Ta-Pd-Zn compound TaPd$_5$Zn$_4$ (P4/mmm, tetragonal)
functional: HSE06
electronic density of states near the Fermi level (within about 0.2 eV): 0.279 states/eV per atom

Ag2NiCuAl6 (Amm2)
functional: HSE06
remark: doubtful
electronic density of states near the Fermi level (within about 0.2 eV): 0.191 states/eV per atom

U-Co-Ga compound UCoGa$_5$ (P4/mmm, tetragonal)
functional: LDA
electronic density of states near the Fermi level (within about 0.2 eV): 0.621 states/eV per atom

Hf2Co3Ni4 (C2/m), -0.8% biaxial strain in the (010) plane
functional: r2SCAN
electronic density of states near the Fermi level (within about 0.2 eV): 0.710 states/eV per atom
spin polarization near the Fermi level: -30.32 %
largest atomic spin magnetic moment: 1.568 μ_B
E$_{strained}$ − E$_{unstrained}$: 1.767 meV per atom
half-trace of the in-plane stress tensor (compression negative): -2.678 GPa

scandium tin nitride ScSn$_2$N$_3$ (P$\bar{3}$m1, trigonal)
functional: r2SCAN
electronic density of states near the Fermi level (within about 0.2 eV): 0.131 states/eV per atom

Co-Pd compound CoPd$_5$ (Cmmm, orthorhombic)
functional: r2SCAN
electronic density of states near the Fermi level (within about 0.2 eV): 0.951 states/eV per atom
spin polarization near the Fermi level: -47.32 %
largest atomic spin magnetic moment: 2.344 μ_B

Mg-Zn-In compound MgZnIn$_2$ (R$\bar{3}$m, rhombohedral), on the lattice of AgZnIn2
functional: r2SCAN
remark: doubtful: the k-mesh, or the interpolation on it, may be too coarse
electronic density of states near the Fermi level (within about 0.2 eV): 0.286 states/eV per atom

cubic strontium ferrate(IV)
functional: HSE06
electronic density of states near the Fermi level (within about 0.2 eV): 0.067 states/eV per atom
spin polarization near the Fermi level: 100 %
largest atomic spin magnetic moment: 3.684 μ_B
measured: ordered moment 2.7 μB (perovskite, for Fe, 77 K, helical spin structure)

AuCu3-type UIn$_3$
functional: HSE06
remark: not the ground state
electronic density of states near the Fermi level (within about 0.2 eV): 0.345 states/eV per atom
spin polarization near the Fermi level: -15.76 %
modulus of rigidity (Hill average): 42.34 GPa
VRH Young's modulus: 104.8 GPa
elastic stiffness coefficient c$_{11}$: 117.8 GPa
elastic stiffness coefficient c$_{12}$: 41.19 GPa

RuAgPtNiAl4 (Pmmm)
functional: rMS-RPBEl
electronic density of states near the Fermi level (within about 0.2 eV): 0.279 states/eV per atom

W-Co-Pt-Ni compound W$_2$Co$_3$PtNi$_2$ (Pmm2, orthorhombic), +1.5% uniaxial strain along [001], other dimensions held
functional: r2SCAN
electronic density of states near the Fermi level (within about 0.2 eV): 0.742 states/eV per atom
E$_{strained}$ − E$_{unstrained}$: 3.448 meV per atom
uniaxial normal stress (compression negative): 5.791 GPa

Co-Ru compound Co$_7$Ru (I4/mmm, tetragonal)
functional: r2SCAN
electronic density of states near the Fermi level (within about 0.2 eV): 0.884 states/eV per atom
spin polarization near the Fermi level: -71.52 %
largest atomic spin magnetic moment: 2.019 μ_B

lanthanum iron gallium carbide La$_2$FeGaC (P4/mmm, tetragonal)
functional: HSE06
electronic density of states near the Fermi level (within about 0.2 eV): 0.531 states/eV per atom
spin polarization near the Fermi level: -2.93 %
largest atomic spin magnetic moment: 2.845 μ_B

Au (Fm-3m)
functional: r2SCAN+D3(BJ)
electronic density of states near the Fermi level (within about 0.2 eV): 0.268 states/eV per atom
⟨v$_F$⟩: 14.30 10⁵ m/s

Mo3Co4Sn2 (P-3m1), +1.12% shear strain between [1-100] and [0001]
functional: HISS
electronic density of states near the Fermi level (within about 0.2 eV): 0.331 states/eV per atom
spin polarization near the Fermi level: 20.86 %
largest atomic spin magnetic moment: 1.832 μ_B

TaCoNi2 (P4/mmm)
functional: r2SCAN+rVV10
electronic density of states near the Fermi level (within about 0.2 eV): 0.180 states/eV per atom
⟨v$_F$⟩: 3.572 10⁵ m/s

NbMo$_2$Se$_2$Te$_4$ (P3m1, trigonal)
functional: LDA
electronic density of states near the Fermi level (within about 0.2 eV): 0.527 states/eV per atom

copper chromium disulfide (R3m, rhombohedral)
functional: LDA
electronic density of states near the Fermi level (within about 0.2 eV): 0.471 states/eV per atom
⟨v$_F$⟩: 3.455 10⁵ m/s
spin polarization near the Fermi level: 94.42 %
largest atomic spin magnetic moment: 3.235 μ_B
measured: ordered moment 2.37 μB (for Cr, by neutron diffraction)

hafnium iron platinum silicide HfFePtSi$_2$ (I$\bar{4}$m2, tetragonal), on the lattice of HfFeNiSi2
functional: LDA
electronic density of states near the Fermi level (within about 0.2 eV): 0.392 states/eV per atom

Ti3Pd5 (P4/mmm), at 20 GPa
functional: PBEsol
electronic density of states near the Fermi level (within about 0.2 eV): 0.619 states/eV per atom

Pt$_3$TeS$_3$Se$_2$ (P3m1, trigonal), -2% biaxial strain in the (0001) plane
functional: LDA
electronic density of states near the Fermi level (within about 0.2 eV): 0.179 states/eV per atom

Y-Cu-Zn-Ga compound Y$_2$CuZn$_4$Ga$_3$ (P$\bar{4}$m2, tetragonal), +2% biaxial strain in the (100) plane
functional: MGGAC
electronic density of states near the Fermi level (within about 0.2 eV): 0.346 states/eV per atom

Mo-Ag compound Mo$_5$Ag$_2$ (C2/m, monoclinic)
functional: BEEF-vdW
electronic density of states near the Fermi level (within about 0.2 eV): 0.757 states/eV per atom

Co4Cu3 (I4/mmm)
functional: r2SCAN
electronic density of states near the Fermi level (within about 0.2 eV): 0.664 states/eV per atom
spin polarization near the Fermi level: -61.08 %
modulus of rigidity (Hill average): 77.22 GPa
VRH Young's modulus: 202.8 GPa
elastic stiffness coefficient c$_{11}$: 318.1 GPa
elastic stiffness coefficient c$_{12}$: 87.29 GPa